First-principles data

Within DFT-PBE, CeB8 (space group R-3m) is found to have a volume of 8.2 Å³/atom. In experiments on H5ClO2 (P21/c), the volume is 9.90 Å³/atom (diffraction). (H3O)Cl·H2O (space group P1) was studied in optB86b-vdW, where its volume equals 10.7 Å³/atom. Within DFT-r2SCAN, Ta3WC3 (space group P4/mmm) is found to have a volume of 12.0 Å³/atom. Experimentally, GaAs (F-43m) has a volume of 22.59 Å³/atom (diffraction). Within r²SCAN+rVV10, wurtzite GaAs (space group P63mc) is found to have a volume of 22.5 Å³/atom.